DFT results

[PET-MAD-S 1.6 (machine-learned potential)] MgPdF4 in Cmmm, -1% biaxial strain in the (010) plane: cell volume per atom = 12 Å³ per atom
[HSE06] Ba3Mn2O8 in R-3m: highest spin moment of any atom = 1.785 Bohr magnetons
[PBE] ordered Ga0.5Al0.5N in F-43m: energy relative to the P-4m2 ordering = 3.984 meV/atom
[PBEsol] PbSrTi2O6 in P4/mmm (remark: without LO-TO splitting): highest-frequency Γ mode without LO–TO splitting = 779 1/cm
[LAK] WVSe4 in P-6m2, -2.25% uniaxial strain along [1-100]: electronic density of states near the Fermi level (within about 0.2 eV) = 0.090 states/eV per atom, spin polarization ratio near the Fermi energy = -40.44 %, highest spin moment of any atom = 1.090 Bohr magnetons
[r2SCAN] ordered Hf0.25Zr0.75O2 in Pmmm (remark: doubtful): conduction-band effective mass = 0.81 m_0
[r2SCAN] Nb2CN in R-3m (remark: without LO-TO splitting): highest-frequency Γ mode without LO–TO splitting = 678 1/cm
[r2SCAN] BaAl2ZrO6 in I-42m: reciprocal of the direction-averaged inverse hole effective mass = 1.015 m_0
[WC] SmS in Fm-3m, -2% uniaxial strain along [110]: net spin moment = 2.9 μB per atom
[MS2] Pb2TiSnO6 in Pmm2: reciprocal of the direction-averaged inverse hole effective mass = 0.554 m_0
[HSE06] WS2, 2D slab: IP = 6.1 eV
[GW (G0W0@PBE)] ordered BaZr0.5Ti0.5O3 in P4/mmm: computed band gap = 3.7 eV [expt.: BaZr0.5Ti0.5O3 (alloy, Pm-3m): band gap 3.3 eV (diffuse reflectance)]
[PBE+U] V2BiO6 in P42/mnm: cell volume per atom = 12 Å³ per atom
[r2SCAN] Cd2AsI in P-6m2, at 1 GPa: electronic density of states near the Fermi level (within about 0.2 eV) = 0.184 states/eV per atom, mean Fermi speed = 4.796 10⁵ m/s
[PBE] CsRbSnI6 in F-43m, +0.75% uniaxial strain along [111]: cell volume per atom = 49 Å³ per atom
[PBEsol] ordered NiGe0.5Si0.5 in Pmm2, +2% uniaxial strain along [100], other dimensions held: electronic density of states near the Fermi level (within about 0.2 eV) = 0.328 states/eV per atom, mean Fermi speed = 5.713 10⁵ m/s